Task: estimate the HSE06@PBE result for a sheet of β-InSe in P63/mmc (2 layers).
Answer: calculated energy band gap 1.74 eV
In experiments on bulk InSe (P63/mmc), the band gap is 1.34 eV (single crystal, 17 K, optical absorption edge).

Q: What does HSE06 hybrid DFT give for a Tl substitutional on In in chalcopyrite CuInS2 in #122 (dopant: Tl, 25%)?
A: The calculated largest Eg near the Fermi energy is 0.918 eV and the calculated energy separation between the highest filled and lowest empty states is 0.918 eV.
In experiments on undoped CuInS2 (I-42d), the band gap is 1.53 eV (bulk).

Task: estimate the HSE06 hybrid DFT result for Bi1 Pt16 Sb1 in #12.
Answer: heat of formation -0.12 eV per atom

Q: What does DFT (PBEsol) give for a (100) slab of Hf2 Si4 Ta3 in #14 (12.8 Å thick)?
A: The surface energy σ is 2.18 J/m2.

Q: What does MACE-MPA-0 (machine-learned potential) give for Ba2 Fe1 La1 O6 in #225 (remark: not the ground state)?
A: The bulk modulus is 105 GPa.

Q: What does HSE06 hybrid DFT give for an Al substitutional on Sn (next to 4 S and 2 Te) in Pt1 S6 Sn3 Te2 in #8 (on 1 of 12 sublattice sites) (remark: doubtful: it includes the strain energy of another functional's geometry)?
A: The substitutional energy is -0.99 eV.

Q: What does r2SCAN+SOC give for a neutral Rh vacancy in Al3 Hf2 Ni1 Rh2 Ti1 in #38 (27-atom simulation cell)?
A: The DOS near EF (about ±0.4 eV) is 0.533 states/eV per atom.

Q: What does HSE06 hybrid DFT give for a (100) slab of ordered In0.4Al0.6P0.4As0.6 in #5 (4.5 Å thick)?
A: The calculated energy band gap is 0.53 eV.

Task: estimate the DFT (PBEsol) result for a Sb substitutional on Mg in chalcopyrite MgSiAs2 in #122 (on 1 of 16 sublattice sites).
Answer: calculated largest Eg near the Fermi energy 0.220 eV and calculated energy separation between the highest filled and lowest empty states 0.000 eV
When undoped MgSiAs2 (I-42d) is measured, the band gap is 1.83 eV.

Task: estimate the HSE06 hybrid DFT result for a (11-20) slab of Au2 Ga2 Hf1 La1 in #187 (8.9 Å thick).
Answer: calculated energy band gap 0.00 eV

Q: What does DFT (PBEsol) give for the (010) surface of InAl4As3Sb2 in Cm (4.2 Å film)?
A: The calculated minimum direct energy gap is 1.658 eV.

Task: estimate the optPBE-vdW result for Hf1 Mo1 Ni1 Ti1 in #99 (remark: doubtful: it includes the strain energy of another functional's geometry).
Answer: heat of formation -0.28 eV per atom